{"compound": "tetragonal Cs2SrV4O12", "space_group": "P4/mmm", "system": "uniaxial strain ∥ [001]: +3%, transverse dimensions constant", "method": "r2SCAN meta-GGA", "mean electron effective mass [electron masses]": 2.45}
{"compound": "NaLiS2", "space_group": "P63/mmc", "method": "DFT (PBE)", "density [g/cm³]": 1.998, "mean distance to the nearest neighbour [Å]": 2.489}
{"compound": "orthorhombic MgZnO2", "space_group": "Ima2", "method": "HSE06@PBE", "computed band gap [eV]": 3.58, "observed": "MgZnO2 (alloy, P63mc): band gap 4.5 eV (film)"}
{"compound": "monoclinic BiSbTe3", "space_group": "Cm", "method": "DFT-LDA", "remark": "doubtful", "density of states within about 0.2 eV of the Fermi level [states/eV per atom]": 0.058}
{"compound": "B2 HfCo", "space_group": "Pm-3m", "method": "DFT (PBEsol)", "remark": "not the ground state; doubtful", "shear modulus (Hill average) [GPa]": 47.83, "Young's modulus (Hill average) [GPa]": 130.9, "elastic constant C12 [GPa]": 138.7, "largest spin moment on one atom [μB]": 0.443, "Poisson's ratio (Hill average)": 0.368, "longitudinal speed of sound in a polycrystal [km/s]": 4.176}
{"compound": "Bi6Te5Se", "space_group": "P3m1", "system": "-3% biaxial strain in the (0001) plane", "method": "PBE+D3(BJ)", "lattice constant a [Å]": 4.256, "lattice constant c [Å]": 24.48, "density [g/cm³]": 8.520, "mean distance to the nearest neighbour [Å]": 3.058, "shortest distance from Bi to its first shell of neighbours [Å]": 3.024, "longest distance from Bi to its first shell of neighbours [Å]": 3.224}
{"compound": "tetragonal SrZrO3", "space_group": "I4/mcm", "method": "rigid-ion Morse (force field)", "volume [Å³ per atom]": 14.1, "observed": "SrZrO3 (Pnma): volume 13.79 Å³/atom (diffraction)"}
{"compound": "monoclinic InGa3Al3As7", "space_group": "Cm", "method": "PET-OMAD-S (machine-learned potential)", "shear modulus (Hill average) [GPa]": 34.04, "Young's modulus (Hill average) [GPa]": 86.53, "Poisson's ratio (Hill average)": 0.271, "Vickers hardness (empirical estimate) [GPa]": 5.140, "longitudinal speed of sound in a polycrystal [km/s]": 4.808, "transverse speed of sound in a polycrystal [km/s]": 2.695}
{"compound": "trigonal HfNbCN", "space_group": "P3m1", "method": "PET-OMat-S (machine-learned potential)", "bulk modulus [GPa]": 246}
{"compound": "orthorhombic CaZn2S2Se", "space_group": "Imm2", "method": "DFT (PBEsol)", "static dielectric constant": 9.3}
{"compound": "InSb3Te6", "system": "sheet", "method": "HSE06@PBE", "remark": "doubtful", "electron affinity [eV]": 4.47}
{"compound": "tetragonal CSi3", "space_group": "P-4m2", "method": "DFT (PBEsol)", "density of states within about 0.2 eV of the Fermi level [states/eV per atom]": 0.150}